Simulation summary

At the PBEsol level, hexagonal ZrCo6Ge3Si3 (space group P-6m2) (+2% biaxial strain parallel to (0001)) shows an ε_⊥ (normal to the (0001) plane) of -1.065 %.
At the PBE level, monoclinic SnGeSi2O8 (space group P2/m) (+1% axial strain in the [010] direction) shows an energy relative to the unstrained structure of 1.071 meV atom⁻¹ and a tension-positive uniaxial stress of 3.774 GPa.
At the PBE+D3(BJ) level, trigonal SbVS4 (space group P3m1) shows an average DOS within approximately ±0.2 eV of the Fermi level of 0.518 states/eV per atom, a spin polarization ratio near the Fermi energy of 44.01 % and a maximum local spin moment of 1.159 Bohr magnetons.
At the PBE+D3(BJ) level, tetragonal K2AuInI6 (space group P4/mmm) (at p = 4 GPa) (remark: doubtful) shows an average DOS within approximately ±0.2 eV of the Fermi level of 0.102 states/eV per atom.
According to PBE, tetragonal Pb2RuSnO6 (space group I4/m) has an average DOS within approximately ±0.2 eV of the Fermi level of 0.446 states/eV per atom, a spin polarization ratio near the Fermi energy of -94.14 % and a maximum local spin moment of 1.177 Bohr magnetons.
According to r²SCAN, ThPt2Si2 (space group P4/nmm) has a unit cell dimension a of 4.276 Å, a c-axis lattice parameter of 9.803 Å, a ρ of 12.57 g/cm3, a mean NN distance of 2.610 Å, a shortest Th–neighbor distance in the first coordination shell of 3.237 Å and a maximum first-shell bond length around thorium of 3.743 Å. In experiments on it, a = 4.255, c = 9.784 Å (diffraction).
According to r²SCAN, hexagonal lanthanum dialuminide (space group P6/mmm) has an average volume per atom of 25 Å3/atom.
At the LDA level, cubic boron nitride shows an effective mass of electrons of 0.38 m0.
At the LDA level, monoclinic VSn3S6Se2 (space group P2/m) (-0.8% biaxial strain parallel to (001)) shows a net magnetic moment μ of 0.1 μB per atom.
At the PBEsol level, cubic TiFe (space group Pm-3m) (+1.2% biaxial strain parallel to (001)) shows an average volume per atom of 13 Å3/atom. Measurements on unstrained TiFe (Pm-3m) find a volume of 13.18 Å³/atom (diffraction).
According to MACE-MPA-0 (machine-learned potential), monoclinic cadmium metasilicate (space group Cm) has an average volume per atom of 12 Å3/atom. Experimentally, CdSiO3 (P21/c) has a volume of 12.62 Å³/atom (293 K, diffraction).
At the GFN1-xTB (tight binding) level, Si5C3Ge2 (space group Imm2) (+3% uniaxial strain along [001]) (remark: doubtful: it relaxed to a cell whose proportions differ from the given one's by over 8%) shows a computed energy band gap of 0.0 eV.
At the MACE-MPA-0 (machine-learned potential) level, rutile SnO2 (space group P42/mnm) (+0.8% uniaxial strain along [001]) (remark: without LO-TO splitting) shows a highest optical phonon frequency at Γ of 705 cm-1. In the lab, unstrained SnO2 (P42/mnm) shows a highest zone-centre phonon of 781 cm⁻¹ (Raman).
According to PET-MAD-S 1.6 (machine-learned potential), monoclinic Cd2HgZn2S5 (space group Cm) (-0.5% axial strain in the [010] direction) has an average volume per atom of 23 Å3/atom.
According to r²SCAN, tetragonal ReGe2 (space group I4/mmm) has an average volume per atom of 15 Å3/atom.
According to r²SCAN, BaSrHfTiO6 (space group Cm) (+1% uniaxial strain along [001]) has a unit cell dimension a of 9.921 Å, a unit-cell parameter b of 5.703 Å, a c-axis lattice parameter of 5.777 Å, a ρ of 6.839 g/cm3, a mean NN distance of 2.152 Å and a shortest Ba–neighbor distance in the first coordination shell of 2.829 Å.
At the PBE level, ZrMo2O8 (space group C2/c) (+3% biaxial strain in the (010) plane) shows a computed energy band gap of 2.8 eV.
At the PBEsol level, Nb2C (space group Pnma) (-0.8% uniaxial strain along [010]) shows an average volume per atom of 14 Å3/atom.
At the LDA level, cubic Pb2TiSiO6 (space group Fm-3m) (remark: doubtful: it includes the strain energy of another functional's geometry) shows a ΔE_f of -2.4 eV/atom.
At the SCAN level, rhombohedral TiGeO4 (space group R-3m) shows an effective mass of electrons of 3.33 m0.
According to PBEsol, rhombohedral Hf2Ti2CrC5 (space group R-3m) (+2% biaxial strain parallel to (0001)) has a unit cell dimension a of 3.163 Å, a c-axis lattice parameter of 37.16 Å, a ρ of 8.740 g/cm3, a mean NN distance of 2.185 Å, a shortest C–neighbor distance in the first coordination shell of 2.112 Å and a maximum first-shell bond length around carbon of 2.270 Å.
At the PBE level, orthorhombic CuZnO2 (space group Pmc21) shows a net magnetic moment μ of 0.2 μB per atom.
At the PBE0@PBE level, hexagonal MoSSe (space group P-6m2) ([0001] axis strained by +1%, remaining dimensions unchanged) shows a computed energy band gap of 1.9 eV. Experimentally, MoSSe (P3m1) has an optical gap of 1.68 eV (film, 1 layer, photoluminescence).
According to PBEsol, tetragonal LaYAl2O6 (space group I-42m) (at p = 1.5 GPa) has an effective mass of electrons of 0.62 m0.
At the MACE-MPA-0 (machine-learned potential) level, orthorhombic barium iodide (+3% biaxial strain parallel to (001)) shows a lowest optical phonon frequency at Γ (imaginary shown as negative) of 14.15 cm-1.
At the PET-OMat-S (machine-learned potential) level, cubic MoRuSi (space group F-43m) shows a ΔE_f of -0.2 eV/atom.
According to PBEsol, trigonal FePtNi4 (space group P3m1) (+1% (0001) biaxial strain, out-of-plane dimension fixed) has a net magnetic moment μ of 0.9 μB per atom.
At the PBEsol level, rhombohedral FePtNi2 (space group R-3m) ([0001] axis strained by +1%, remaining dimensions unchanged) shows a net magnetic moment μ of 1.1 μB per atom.
According to PET-OMat-S (machine-learned potential), cubic Nb6InSn (space group Pm-3) has an elastic stiffness c11 of 151.1 GPa, an elastic stiffness c12 of 135.8 GPa and an elastic stiffness c44 of -0.55 GPa.
At the PBE+U level, rhombohedral Ag5NiF8 (space group R-3m) shows a ΔE_f of -1.5 eV/atom.
According to revTPSS, cubic AsTe (space group Fm-3m) has an average volume per atom of 25 Å3/atom.
According to PBEsol, hexagonal VGaP (space group P-62m) (lattice parameters set to TaGaP values) has a mean NN distance of 2.580 Å and a mean V-site bond distance (CN = 10) of 2.754 Å.